Calculations on the α'-Sr2SiO4(013) surface (space group Pnma) with r2SCAN+rVV10 yield a surface energy of 1.2 J/m2. Calculations on CaCu4P2 (space group P42/mnm) with r2SCAN+rVV10 yield a density of 6.03 g/cm³, an energy above competing phases of -24 meV/atom, a cohesive energy of 4.21 eV/atom and a states at Fermi level of 0.17 per eV per atom. With r2SCAN, we obtain for W2Ga5 (space group P4/mbm) a bulk modulus of 157 GPa. With r2SCAN+rVV10, we obtain for SrTi(PO4)2 (space group C2/c) a net moment of 0.0 μB/atom. With r2SCAN+rVV10, we obtain for the (211) surface of Sn3Ge (space group P-4m2) a surface energy of 0.8 J/m2. Calculations on ErCu2ScTe4 (space group P3m1) with r2SCAN+rVV10 yield a shear modulus of 27 GPa and a Young's modulus of 70 GPa. With r2SCAN+rVV10, we obtain for Pr5PdSb2 (space group Pnma) an elongation of the equilibrium shape of 1.04, a flatness of the equilibrium shape of 1.092, a share of the equilibrium shape on its main form of face of 17 %, a mean surface energy of the equilibrium shape of 1.03 J/m², a formation energy of a 5 nm particle of -0.713 eV per atom and a sphericity of the equilibrium shape of 0.96. Experimentally, BaMo(PO4)2 (C2/m) has an ordered moment of 1.42 μB (monoclinic yavapaiite-type, for Mo, 1.5 K, neutron powder diffraction). With r2SCAN, we obtain for yavapaiite-type BaMo(PO4)2 a largest atomic moment of 1.06 μB, a magnetisation of 0.00 T and a lead of parallel spins over the best other order of -5 meV per magnetic atom. With r2SCAN, we obtain for the ZrTaRu2(001) surface (space group P4/mmm) a surface energy of 2.3 J/m2. With r2SCAN, we obtain for a dilute solid solution of vanadium in Fe2CoSn (space group F-43m) a heat of solution of V of -0.87 eV, a heat of solution of V at saturation of -0.47 eV and a change of volume by one atom of V of -6.0 Å³. With r2SCAN, we obtain for the RhHf7O16(110) surface (space group P1) (remark: may be polar) a surface energy of 1.5 J/m2. With RPBE, we obtain for the Ga2Hf5N3(01-12) surface (space group R-3m) an adsorption energy of O by RPBE of -1.969 eV. Calculations on Ba3CaZn2 (space group P4mm) with r2SCAN+rVV10 (remark: the magnetic order is undecided) yield a largest atomic moment of 0.05 μB, a magnetisation of 0.01 T and a size of the spin polarisation at Fermi level of 10 %. With HSE06, we obtain for CdAu2SnSe3S (space group Cm) a computed band gap of 0.9 eV. Calculations on the SrPd3Bi2(20-1) surface (space group C2/m) with the study of adsorption in HSE06+D4 (starting from r2SCAN's structures) yield an adsorption energy of S by HSE06+D4 of -1.54 eV. With BEEF-vdW, on RPBE's structures, we obtain for the HfZn3(111) surface (space group Pm-3m) (slab: large) an adsorption energy of H by BEEF-vdW of -0.34 eV, an adsorption energy of N by BEEF-vdW of -1.48 eV and an adsorption energy of H less that of N by BEEF-vdW of 1.14 eV. When Ag2HgSnS4 (orthorhombic) is measured, the density is 5.774 g/cm³ (calculated from lattice parameters, X-ray). With r2SCAN+rVV10, we obtain for wurtzite-stannite Ag2HgSnS4 a density of 5.67 g/cm³, an energy above competing phases of 17 meV/atom and a cohesive energy of 3.15 eV/atom. With r2SCAN, we obtain for Zn3BeTe4 (space group I-42m) a shear modulus of 29 GPa and a Young's modulus of 73 GPa. With r2SCAN, we obtain for Zn2Al2S5 (space group P21) a density of 3.07 g/cm³, an energy above competing phases of 15 meV/atom and a cohesive energy of 3.90 eV/atom. With r2SCAN, we obtain for the (20-25) surface of Li3Ga7 (space group R-3m) a surface energy of 0.5 J/m2. With PBEsol, we obtain for the (001) surface of Zn16SbSe15 (space group Cm) a surface energy of 0.4 J/m2. Calculations on Ti2V2C3 (space group R-3m) with r2SCAN+rVV10 yield a volume of 10 Å³/atom. With r2SCAN, we obtain for Fe3Pt7 (space group P4/mmm) a largest atomic moment of 3.61 μB, a magnetisation of 0.00 T, a size of the spin polarisation at Fermi level of 0.00 % and a lead of parallel spins over the best other order of -11 meV per magnetic atom. Calculations on the TiS(20-21) surface (space group P-6m2) with r2SCAN+rVV10 yield a surface energy of 2.0 J/m2.